Computed values

| crystal | space group | method | volume [Å³/atom] | observed |
|---|---|---|---|---|
| monoclinic BiIrO₄ | #14 | r2SCAN | 12.6 | - |
| monoclinic CdAl₄P₄Se | #8 | r2SCAN+rVV10 | 21.6 | - |
| brookite TiO₂ | - | r2SCAN | 10.7 | volume 10.72 Å³/atom (diffraction) |
| trigonal ordered Zr₁.₅Ti₀.₅PbN | #156 | r2SCAN | 17.3 | - |
| ZrBeB | P-6m2 | r2SCAN | 11.8 | - |
| trigonal Nb₅W₄ | #164 | r2SCAN | 16.9 | - |
| tetragonal VIr₂ | #123 | r2SCAN | 13.8 | - |
| tetragonal GaVO₄ | #82 | r2SCAN | 19.5 | - |
| Cu2BeSiTe4 | I-42m | r2SCAN | 25.1 | - |
| monoclinic LuBi₈In₃Nb₄O₂₈ | #10 | HSE06 | 14.0 | - |
| La3Zn11 | Immm | r2SCAN+rVV10 | 19.0 | - |
| Th3AsN3 | R-3 | r2SCAN+rVV10 | 21.6 | - |
| Ba2AgGa7 | P-4m2 | r2SCAN | 22.6 | - |
| hexagonal Hf₂Al₃C₄ | #194 | PBEsol | 11.6 | - |
| orthorhombic MgTi₄N₅ | #71 | r2SCAN+rVV10 | 9.5 | - |
| trigonal Sc₂Pd₃Sn | #164 | r2SCAN | 17.6 | - |